Computed values

When 1T-HfS2 (P-3m1) is calculated with DFT-LDA, the stiffness matrix element C33 is 63.38 GPa, the stiffness matrix element C44 is 18.10 GPa and the Voigt-Reuss-Hill Poisson ratio ν_VRH is 0.214.
When trigonal SnPtSe4 (P-3m1) (lattice parameters set to SnPtS4 values) is calculated with PBE+D3(BJ), the stiffness matrix element C33 is 84.40 GPa, the stiffness matrix element C44 is 28.04 GPa and the Voigt-Reuss-Hill Poisson ratio ν_VRH is 0.345.
When hcp Au is calculated with BLYP, the stiffness matrix element C33 is 168.7 GPa, the stiffness matrix element C44 is 21.44 GPa, the Voigt-Reuss-Hill Poisson ratio ν_VRH is 0.412, the polycrystalline P-wave velocity is 2.946 km s⁻¹, the S-wave velocity of the polycrystalline material is 1.139 km s⁻¹ and the θ_D from the mean sound velocity is 142.7 K. Measurements on Au (Fm-3m) find a Poisson's ratio of 0.44 (polycrystal, 295 K), a longitudinal speed of sound of 3240 m/s (293 K, hard-drawn) and a Debye temperature of 175 K (resistivity, electrical conductivity). Measurements on Au (phase not stated) find a transverse speed of sound of 1.2 km/s (293 K, isotropic solid).
We ran GGA-PBEsol on Na3As-type Li3P and found that its stiffness matrix element C33 is 105.4 GPa and its stiffness matrix element C44 is 24.93 GPa.
We ran GGA-PBEsol on AlB2N2P (P3m1) and found that its stiffness matrix element C33 is 529.6 GPa, its stiffness matrix element C44 is 130.1 GPa, its Voigt-Reuss-Hill Poisson ratio ν_VRH is 0.238, its empirically predicted hardness H_V is 20.42 GPa, its polycrystalline P-wave velocity is 11.14 km s⁻¹ and its S-wave velocity of the polycrystalline material is 6.530 km s⁻¹.
When rhombohedral InP (R-3m) is calculated with GGA-PBE, the stiffness matrix element C33 is 131.3 GPa and the stiffness matrix element C44 is 25.57 GPa.
When S (P3221) is calculated with r²SCAN, the stiffness matrix element C33 is 121.3 GPa, the stiffness matrix element C44 is 4.30 GPa and the Voigt-Reuss-Hill Poisson ratio ν_VRH is 0.273. When S (amorphous, glassy) is measured, the Poisson's ratio is 0.379 (273 K).
We ran GGA-PBEsol on trigonal PbSi5 (P3m1) and found that its stiffness matrix element C33 is 143.9 GPa, its stiffness matrix element C44 is 35.29 GPa, its Voigt-Reuss-Hill Poisson ratio ν_VRH is 0.289, its polycrystalline P-wave velocity is 5.320 km s⁻¹, its S-wave velocity of the polycrystalline material is 2.899 km s⁻¹ and its θ_D from the mean sound velocity is 340.1 K.